DFT results

Ta2V3W [R-3m], -1% biaxial strain in the (11-20) plane | DFT-PBEsol | cell volume per atom 15.1 Å3/atom
CsPF4 [C2] | SCAN+rVV10 | calculated direct gap Eg,dir 4.926 eV
Hg2Zn3STe4 [R3m] | Stillinger-Weber (force field) | modulus of rigidity (Hill average) 17.35 GPa | E_VRH 46.85 GPa | elastic stiffness coefficient c11 71.14 GPa | elastic stiffness coefficient c12 39.74 GPa | elastic stiffness coefficient c13 40.16 GPa | elastic stiffness coefficient c33 89.41 GPa
8H-ZnS, -2.4% biaxial strain in the (11-20) plane | DFT-r2SCAN | cell volume per atom 19.0 Å3/atom; vs experimental value: unstrained ZnS (8-layer polytype, P63mc): volume 19.71 Å³/atom (diffraction)
NbCr6Mo [P4/mmm] | DFT-PBEsol | mean density of states in a window of roughly ±0.2 eV centred on EF 0.552 states/eV per atom
MgHg2Zn2Te5 [R3m] | DFT-r2SCAN | calculated direct gap Eg,dir 0.583 eV
LiMgLa2Ru2Si4 [C222] | DFT-r2SCAN | cell volume per atom 18.4 Å3/atom
Hf4N3 [C2/m], -3% biaxial strain in the (001) plane | DFT-PBEsol | mean density of states in a window of roughly ±0.2 eV centred on EF 0.313 states/eV per atom | E(ε) − E(0) 33.41 meV per atom | direction-averaged in-plane stress σip (positive for tension) -14.41 GPa
Hf3W [Immm] | DFT-PBEsol | B0 133 GPa
BaPd2Sb2 [I4/mmm], +3.6% uniaxial strain along [100], other dimensions held | DFT-r2SCAN | ⟨dNN⟩ 2.882 Å | minimum first-shell distance around Pd 2.695 Å | maximum distance from Pd to its first-shell neighbors 2.739 Å
Fr2NiH4 [I4/mmm] | DFT-r2SCAN | cell volume per atom 24.3 Å3/atom
PdPtSi2 [P4mm], +1% uniaxial strain along [100], other dimensions held | HSE03 | calculated band gap 0.00 eV